Computed values

We ran TM on rhombohedral Zr2Mg3 (No. 166) and found that its average DOS within approximately ±0.2 eV of the Fermi level is 0.742 states/eV per atom.
When rhombohedral Hg5SSe4 (No. 160) is calculated with PBEsol (remark: without LO-TO splitting), the ω_max(Γ) is 246 cm-1.
We ran PBEsol on orthorhombic AuMgCsSe2 (No. 67) and found that its θD^el is 140.6 K.
We ran PET-OMat-S (machine-learned potential) on trigonal Ni2ZrAs2 (No. 164) and found that its bulk modulus B is 134 GPa.
We ran mBJ on Cs2NaIrCl6 (P-3m1) and found that its harmonic average of the effective mass of holes over crystal directions is 5.210 m_0.
We ran WC on monoclinic SnAuAg4 (No. 5) and found that its average DOS within approximately ±0.4 eV of the Fermi level is 0.266 states/eV per atom.
When trigonal SnHfS2Te2 (No. 156) is calculated with r2SCAN+D3(BJ) (remark: without LO-TO splitting), the ω_max(Γ) is 320 cm-1.
We ran r2SCAN on monoclinic Pd5Ge (No. 12) (on the lattice of Cu5Ge) and found that its lowest zone-centre optic mode frequency (negative when imaginary) is 126.7 cm-1.
When Cs2Al2As2S (C2/m) is calculated with HSE06, the lowest zone-centre optic mode frequency (negative when imaginary) is 47.85 cm-1.
When tetragonal In3AuNi4 (No. 123) is calculated with HSE12s+SOC, the average DOS within approximately ±0.2 eV of the Fermi level is 0.333 states/eV per atom.
When orthorhombic GaMoHf (No. 74) is calculated with HSE06, the atomic volume is 17.3 Å³ per atom.
We ran HSE12s on rhombohedral Sb (+3% biaxial strain in the (10-10) plane) and found that its calculated band gap Eg is 0.00 eV. As measured, unstrained Sb (amorphous) has a band gap of 0.1 eV.
When orthorhombic AlTiSi (No. 63) is calculated with r2SCAN+SOC, the average DOS within approximately ±0.2 eV of the Fermi level is 0.394 states/eV per atom.
We ran SCAN on orthorhombic ZnMgO2 (No. 65) (+1.5% biaxial strain in the (001) plane) and found that its calculated direct band gap is 2.488 eV. When ZnMgO2 (alloy, P63mc) is measured, the band gap is 4.5 eV (film).
We ran mBEEF on monoclinic Ga5AsSb4 (No. 8) and found that its calculated direct band gap is 0.159 eV. In the lab, GaAs0.2Sb0.8 (alloy, F-43m) shows a band gap of 0.68 eV (polycrystal, 300 K, optical).
When triclinic CsHHfF6 (No. 1) is calculated with PBEsol, the lowest zone-centre optic mode frequency (negative when imaginary) is 25.48 cm-1, the mean electronic dielectric constant ε∞ is 1.994 and the directionally averaged long-wavelength refractive index is 1.412.
When B-Nb2O5 (No. 15) is calculated with r2SCAN, the heat of formation is -2.89 eV per atom. In experiments on Nb2O5 (phase not stated), the formation enthalpy is -462.96 kcal/mol (298 K).
We ran r2SCAN on tetragonal Al2V3Nb3 (No. 107) and found that its mass per unit volume is 6.428 g/cm³, its nearest-neighbor distance averaged over all atoms is 2.683 Å, its cell parameter a is 4.550 Å, its lattice parameter c is 12.12 Å, its mean V–neighbor distance (8 nearest neighbors) is 2.688 Å and its mean Nb–neighbor distance (8 nearest neighbors) is 2.742 Å.
When cubic CuLi2P (No. 216) is calculated with r2SCAN (remark: doubtful: two programs disagree under PBEsol), the mean κ_lat (T = 300 K) is 2.345 W m⁻¹ K⁻¹ and the average κL at room temperature (isotopically pure) is 2.366 W m⁻¹ K⁻¹.
We ran PBEsol on orthorhombic YLaGe2 (No. 38) and found that its atomic volume is 24.2 Å³ per atom.
We ran HISS on monoclinic CaSr2BaTe4 (No. 10) (+1% biaxial strain in the (100) plane) and found that its calculated band gap Eg is 2.63 eV.
We ran r2SCAN on HfZrO4 (Pc) (remark: without LO-TO splitting) and found that its ω_max(Γ) is 759 cm-1.
We ran rVV10 on trigonal Sn2S3Te (No. 164) (+0.5% biaxial strain in the (0001) plane) (remark: without LO-TO splitting) and found that its ω_max(Γ) is 273 cm-1.
When rhombohedral MgCaS2 (No. 166) is calculated with r2SCAN, the cell parameter a is 3.854 Å, the lattice parameter c is 18.88 Å, the mass per unit volume is 2.635 g/cm³, the nearest-neighbor distance averaged over all atoms is 2.688 Å and the shortest interatomic distance involving Mg is 2.649 Å.
We ran r2SCAN+rVV10 on tetragonal SnCu2Ti (No. 123) and found that its atomic volume is 15.2 Å³ per atom.
When triclinic NbS2F2 (No. 2) (at 4 GPa) is calculated with DD-RSH-CAM, the calculated direct band gap is 3.402 eV.
We ran rVV10 on Ge4S3SeTe4 (P3m1) and found that its average DOS within approximately ±0.4 eV of the Fermi level is 0.636 states/eV per atom.
When tetragonal TaSi2 (No. 129) (on the lattice of TaGe2) is calculated with PBEsol, the average DOS within approximately ±0.2 eV of the Fermi level is 0.442 states/eV per atom, the free-carrier plasma energy averaged over all directions is 4.079 eV, the Drude plasma frequency for light polarized in the basal plane is 4.485 eV, the c-axis Drude plasma frequency is 3.111 eV, the orientation-averaged ρλ product is 14.78 10⁻¹⁶ Ω m² and the ab-plane ρ × λ is 12.37 10⁻¹⁶ Ω m². In experiments on unstrained TaSi2 (P6222), the plasma energy is 2.7 eV (optical), the plasma energy is 2.6 eV (optical) and the plasma energy is 2.6 eV (Drude fit to optical constants).
We ran PET-OMat-S (machine-learned potential) on trigonal Cd2Hg2S3Se (No. 156) and found that its atomic volume is 27.5 Å³ per atom.
When monoclinic ZrLiAsO5 (No. 15) is calculated with HSE06, the atomic volume is 13.4 Å³ per atom.
When LaPd4Zn (Cmmm) is calculated with r2SCAN, the lowest zone-centre optic mode frequency (negative when imaginary) is 55.12 cm-1.
When Ti3Ru3BP2 (P-62m) is calculated with PET-OMat-S (machine-learned potential), the VRH shear modulus G is 97.24 GPa, the E_VRH is 251.9 GPa, the elastic constant C11 is 357.4 GPa, the elastic constant C12 is 133.7 GPa, the elastic constant C13 is 163.1 GPa and the elastic constant C33 is 237.3 GPa.